Calculated properties

Sc2TaVO8 (I-4), -1% biaxial strain in the (001) plane
functional: GGA-PBEsol
me*: 3.21 m₀

ordered KSn₀.₅Ge₀.₅Cl₃ (Pm)
functional: AM05
mean atomic volume: 30.0 A^3/atom

BiFeO2S (P4mm), +1.5% uniaxial strain along [110]
functional: PET-OMat-S (machine-learned potential)
mean atomic volume: 17.0 A^3/atom

rutile-type silicon(IV) oxide
functional: B3LYP
computed lowest direct band-gap energy E_dir: 7.456 eV
experimental value: optical gap = 8.75 eV (single crystal, 290 K, optical absorption threshold)

rhombohedral barium metatitanate, (0001) in-plane biaxial strain of -1.5%
functional: GLLB-SC
remark: doubtful: the result may have an error that comes from the set-up or the analysis
harmonic mean of the directional hole effective masses: 1.255 m₀

MnTeO3 (Pnma)
functional: PBE+U
largest local spin magnetic moment μ_spin: 4.620 μB

eta-Cu₂In (P6₃/mmc)
functional: vdW-DF-C09
mean atomic volume: 14.9 A^3/atom

SrAuMnAs₂ (I-4m2)
functional: PET-OMat-S (machine-learned potential)
mean atomic volume: 22.2 A^3/atom